First-principles data

PBE+D4 gives Zn substituting for Ga in NaLiGaH2 [I4mm] (1 in 5) (remark: doubtful: it includes the strain energy of another functional's geometry) a substitutional energy of 0.18 eV.
PW91 gives neutral N in an interstitial position in AlWZrC [P-6m2] (32-atom supercell) a density of states N(E) averaged over approximately EF ± 0.4 eV of 0.486 states/eV per atom.
r²SCAN gives SnAuY [P63mc] a density of states N(E) averaged over approximately EF ± 0.2 eV of 0.116 states/eV per atom.
Measurements on Si3N4 (amorphous) find an electron affinity of 2 eV. GGA-PBE predicts that the (0001) surface of β-Si3N4 [P63/m] (7.3 Å film) has an electron affinity of 3.93 eV.
PBE+D4 gives a sheet of beta-GaS [P63/mmc] (1 layer) a cleavage energy of 0.36 J m⁻².
GGA-PBE gives a (001) slab of NiCoFe [P2/m] (thickness t = 12.3 Å) a net magnetization of 1.67 μB per atom.
GGA-PBEsol gives MnFeCo2 [P4mm] (remark: doubtful) a net magnetization of 0.63 μB per atom.
In the lab, IrO2 (P42/mnm) shows a formation enthalpy of -240.16 kJ/mol (298 K). GGA-PBEsol gives IrO2 [Pa-3] a ΔEf of -0.81 eV/atom.
GGA-PBE gives HfRbCsF6 [P3m1] a conduction-band effective mass of 0.53 m₀.
GGA-PBE predicts that a (100) slab of Cu2CaSi2 [I4/mmm] (thickness t = 4.1 Å) has a mean distance to the closest neighbouring atom of 2.460 Å, a slab thickness between the outermost nuclei of 2.283 Å and a minimum nearest-neighbour distance of 2.357 Å.
GGA-PBEsol gives a neutral Zr antisite on the I site in a sheet of ZrPI (36-atom supercell) a thickness between the outermost atoms of 4.056 Å, a mean radial shift ⟨Δr⟩ of the defect's first neighbours (negative if inward) of 0.282 Å and a greatest distance moved by any host atom of 0.942 Å.
GGA-PBE predicts that a (010) slab of marcasite-type copper diselenide (thickness t = 9.2 Å) has a density of states N(E) averaged over approximately EF ± 0.2 eV of 0.505 states/eV per atom.
Experimentally, NiCO3 (R-3c) has an ordered moment of 1.9 μB (for Ni, at 4.5 K, by neutron diffraction, on a powder). GGA-PBEsol gives NiCO3 [R-3c] (remark: not the ground state) a largest local magnetic moment (spin contribution) of 1.590 μ_B.
GGA-PBE gives AuAsO3 [C2/c] an average bond length from Au to its 2 closest atoms of 2.019 Å.
r2SCAN+D3(BJ) predicts that a sheet of Hf3SSe3Te2 [Cm] (2 layers) has an ionization potential (IP) of 5.10 eV.
PET-OMat-S+D3(BJ) (machine-learned potential) predicts that an isolated sheet of antimony(III) telluride (Sb2Te3) [R-3m] (N = 2 layers) has a cleavage energy of 0.39 J m⁻².
GGA-PBE predicts that Sr3MgNb2O9 [P-3m1] has a calculated energy band gap of 2.81 eV.
vdW-DF2 predicts that Nb4C3Si MAX phase (remark: doubtful) has a density of states N(E) averaged over approximately EF ± 0.4 eV of 0.409 states/eV per atom.
rev-vdW-DF2 predicts that Pt2Sn2S3Se5 [Pm] has a calculated energy band gap of 0.42 eV.
GGA-PBE predicts that a (001)-oriented slab of tungsten (W) (~14 Å thick, outermost W replaced by Nb) has a density of states N(E) averaged over approximately EF ± 0.2 eV of 0.906 states/eV per atom.
In the lab, NbC (Fm-3m) shows a work function of 3.8 eV. RPBE predicts that a (001) slab of B1 niobium monocarbide (thickness t = 4.5 Å) has an E_vac − EF of 3.22 eV.
r2SCAN+D3(BJ)-ATM+SOC gives Sn2CuAu [P-3m1] a density of states N(E) averaged over approximately EF ± 0.4 eV of 0.326 states/eV per atom.
In the lab, GaAl2N3 (alloy, P63mc) shows a band gap of 4.87 eV (film, optical transmittance and reflectance). HSE06@PBE gives GaAl2N3 [Cmc21] a calculated energy band gap of 4.61 eV.
LDA predicts that Mn2Na2AsSb [P4mm] (remark: not the ground state) has a density of states N(E) averaged over approximately EF ± 0.4 eV of 0.690 states/eV per atom, a spin polarization ratio near the Fermi energy of -7.86 % and a largest local magnetic moment (spin contribution) of 2.477 μ_B.
HSE06@PBE gives a (010) slab of Sr3As4 [Fdd2] (thickness t = 13.3 Å) a calculated energy band gap of 1.21 eV.
Experimentally, LiNbO3 (R3c) has an electron affinity of 1.5 eV. vdW-DF predicts that a (0001) slab of ilmenite-type LN [R-3] (thickness t = 9.2 Å) has an electron affinity of 2.75 eV.
r2SCAN+D3(BJ)-ATM gives Sb substituting for As (site 2 of 2) in Ta4As3P [C2] (1 in 12) (remark: doubtful) a calculated gap between the highest occupied and lowest unoccupied levels of 0.126 eV.
r²SCAN predicts that In6P5As [C222] has a unit-cell edge length a of 5.940 Å, a lattice parameter b of 17.82 Å and a cell length c of 5.940 Å.
MACE-MPA-0 (machine-learned potential) gives ordered Sn0.5Ge0.5O2 [P2/c] a ΔEf of -1.77 eV/atom.
HSE06@PBE gives ZnMgCd4Se2Te4 [P3m1] a calculated energy band gap of 1.26 eV.
GGA-PBEsol gives a neutral N-site vacancy in Hf2CN [R-3m] (28-atom simulation cell, with respect to the elemental phases) a formation enthalpy of 3.43 eV.
GGA-PBE gives a (11-20) slab of AlScYN3 [P3m1] (thickness t = 9.5 Å) an electron affinity of 1.98 eV.